Simulation summary

compound & symmetry & case & experiment & method & remark & result \\
\hline
tetragonal As2 Cu1 U1 & P4/nmm & - & - & SCAN+rVV10 & doubtful: it includes the strain energy of another functional's geometry & formation enthalpy -0.45 eV/atom \\
Tm2O2S & P-3m1 & - & volume 15.90 Å³/atom (diffraction) & DFT-PBEsol & - & mean atomic volume 15.4 Å3/atom \\
tetragonal Cl5 Rb2 Tl1 & I4mm & - & - & DFT-HSE06 & - & theoretical VBM–CBM gap 3.48 eV \\
monoclinic Al2 As4 B4 P1 Sb1 & Cm & - & - & MACE-MPA-0 (machine-learned potential) & - & mean atomic volume 16.9 Å3/atom \\
trigonal C$_6$H$_{10}$O$_3$ & P3$_2$ & P = 2 GPa & C6H10O3 (P32) at ambient pressure: a = 9.834, c = 5.995 Å (180 K, diffraction) & r2SCAN+D3(BJ) & - & unit-cell edge length a 9.239 Å; cell parameter along the c axis 5.751 Å; crystal density 1.525 g cm⁻³; mean nearest-neighbour distance 1.126 Å; minimum first-shell distance around O 0.981 Å; longest O bond length in the first coordination shell 1.462 Å \\
orthorhombic Ge4 Hf1 Mo2 V3 & Amm2 & - & - & DFT-r2SCAN & - & electronic DOS in a window of about ±0.2 eV centered on the Fermi energy 0.752 states/eV per atom \\
monoclinic S3 Zr2 & C2/m & - & - & SevenNet-0 (machine-learned potential) & - & mean atomic volume 20.6 Å3/atom \\
Hf2CN & I41/amd & - & - & DFT (LDA) & - & electronic DOS in a window of about ±0.4 eV centered on the Fermi energy 0.216 states/eV per atom \\
rhombohedral Mn2 Na2 Ni1 O6 & R3 & at the lattice parameters of NiAg$_2$Mn$_2$O$_6$ & - & DFT-PBEsol & doubtful & hole conductivity effective mass (directional harmonic mean) 5.774 m₀ \\
tetragonal Au4 Mg1 P2 & P4$_2$/mnm & - & - & DFT-HSE06 & doubtful: it includes the strain energy of another functional's geometry & formation enthalpy -0.04 eV/atom \\
rhombohedral Mg4 S3 Sn1 Te2 & R3m & - & - & r2SCAN+rVV10 & - & hole conductivity effective mass (directional harmonic mean) 0.459 m₀ \\
Cu9Cd2Ge & P4/mmm & - & - & WC & - & formation enthalpy 0.05 eV/atom \\